Computed values

## β-tin(IV) nitride
DFT-PBE results
remark: without LO-TO splitting
ω$_{max}$(Γ): 714 1/cm

## monoclinic GeSiO$_{4}$ in C2
DFT-PBEsol results
remark: doubtful
harmonic average of the effective mass of holes over crystal directions: 4.481 m0

## NaCl-type lanthanum antimonide, +1% biaxial strain parallel to (001)
DFT-PBEsol results
remark: doubtful
DOS within ~0.2 eV of E$_{F}$: 0.147 states/eV per atom

## orthorhombic In$_{2}$AlN$_{3}$ in Cmc2$_{1}$
DFT-PBE results
volume: 14 Å³ per atom

## rock-salt ScN in Fm-3m
PET-MAD-S 1.6 (machine-learned potential) results
compression modulus: 202 GPa
observed: bulk modulus = 221 GPa (powder, synchrotron XRD in a diamond anvil cell to 53.9 GPa)

## tetragonal Mg$_{2}$GePBr$_{3}$ in P4/mmm, cell parameters taken from Mg$_{2}$SnPBr$_{3}$
DFT-PBEsol results
remark: doubtful
DOS within ~0.2 eV of E$_{F}$: 0.117 states/eV per atom

## rhombohedral TiTa$_{2}$NbCo$_{8}$ in R3m, ε_[0001] = -0.8%, uniaxial
DFT-PBEsol results
magnetization M: 0.1 μB per atom

## SnSeTe, freestanding sheet, both in-plane lattice constants changed by +2.4%
DFT (LDA) results
remark: doubtful
strain energy per atom: 10.42 meV/atom